| crystal | space group | system | functional | remark | result | measured |
|---|---|---|---|---|---|---|
| HgMg2 | Pnma, No. 62 | (100) surface plane, 12.2 Å film | r2SCAN meta-GGA | - | N(E) within ~0.2 eV of EF 0.304 states/eV per atom | - |
| In16Se5S7 | Pm | - | HSE06 hybrid DFT | doubtful: the step to a band edge, which was taken from another method's bands, may not hold here | calculated band gap 0.54 eV | - |
| Sb2Se2Te | R-3m | - | HSEsol | - | calculated minimum direct band gap 0.357 eV | - |
| Cd4P6ICl | C2 | - | DFT (PBE) | - | polycrystalline longitudinal elastic wave velocity vl 4.027 km/s; polycrystalline transverse sound velocity 2.280 km/s; ΘD (elastic) 261.4 K | - |
| AlGa3As2Sb2 | P3m1, No. 156 | (11-20) surface plane, 4.2 Å film | DFT (PBE) | - | ionization energy 5.29 eV | - |
| LiSi2N3 | Cmc21, No. 36 | (110) surface plane, 9.1 Å film | HSE06@PBE | - | calculated band gap 5.00 eV | bulk LiSi2N3 (Cmc21): band gap 6.4 eV (powder) |
| NbYO4 | P2/c, No. 13 | (001) surface plane, 10.5 Å film | PBE0@PBE | - | ionization energy 8.78 eV | - |
| MgO | F-43m | (110) surface, 9.6 Å film | HSE06@PBE | - | ionization energy 6.89 eV | MgO (Fm-3m): ionisation energy 6.7 eV (MIES) |